| formula | space group | case | experiment | method | calculated band gap [eV] |
|---|---|---|---|---|---|
| triclinic CuAgAl2C2O2Cl8 | P1 | -0.75% uniaxial strain along [010] | - | HSE06+D3(BJ) | 5.44 |
| tetragonal BeCdGe2P4 | I-4 | - | - | PBE0 | 2.42 |
| trigonal Ta2Mo3C2N3 | P3m1 | - | - | AM05 | 0.00 |
| orthorhombic MgPb2Sn2Te5 | Imm2 | - | - | DFT (PBEsol) | 0.19 |
| monoclinic ordered MgSe0.125S0.125Te0.75 | Pm | - | - | HSE06 hybrid DFT | 3.28 |
| monoclinic Ge2TeSe6 | C2/m | - | - | vdW-DF-cx | 0.00 |
| orthorhombic ordered RbAuSe0.5Te0.25S0.25 | Imm2 | - | - | DFT (PBEsol) | 1.65 |
| 10H-carborundum | P3m1 | at 4 GPa | SiC (6-layer polytype, P63mc) at ambient pressure: band gap 3.02 eV (optical) | HSEsol | 2.85 |
| ZnCdAt4 | P2221 | +5.4% shear strain between [010] and [001] | - | r2SCAN+D3(BJ) | 1.97 |
| orthorhombic W5Au | Cmmm | - | - | HSE06 hybrid DFT | 0.00 |
| ZrMoN2 | P312 | - | - | r2SCAN meta-GGA | 0.00 |
| rhombohedral PbBi2SnO6 | R3 | - | - | HLE17 | 3.03 |
| tetragonal ordered Cd0.25Zn0.75Te | P-4m2 | - | - | HSE12+SOC | 1.90 |
| rhombohedral LaIn3Cu4O8 | R-3m | - | - | r2SCAN meta-GGA | 1.14 |
| orthorhombic InGa2P2Sb | Imm2 | -2.25% uniaxial strain along [010], other dimensions held | - | DD-PBE0 | 0.71 |
| tetragonal SiW | P4/nmm | - | - | DFT (PBEsol) | 0.00 |
| tetragonal AgHg2AlTe4 | I-42m | at 6 GPa | - | r2SCAN0 | 2.17 |
| trigonal In3NAsSb | P3m1 | +1% uniaxial strain along [1-100] | - | HSE12 | 0.00 |
| orthorhombic Cs2CdSeS | Ima2 | - | - | rev-vdW-DF2 | 1.89 |
| rhombohedral ordered Mg0.25Zn0.75S | R3m | - | Mg0.25Zn0.75S (alloy, P63mc): band gap 3.95 eV (film, 300 K, optical transmission) | HSE06 hybrid DFT | 3.42 |
| tetragonal ZrMoN | P4/nmm | at 12 GPa | - | HSE06 hybrid DFT | 0.00 |
| monoclinic Cs2ScAlTe4 | C2 | - | - | LC-ωPBE | 7.39 |
| tetragonal Ca3BeN2O | P4/mmm | - | - | AM05 | 1.27 |
| tetragonal ordered Hf0.5Zr0.5RuAs | P-4m2 | - | - | HSE06 hybrid DFT | 0.00 |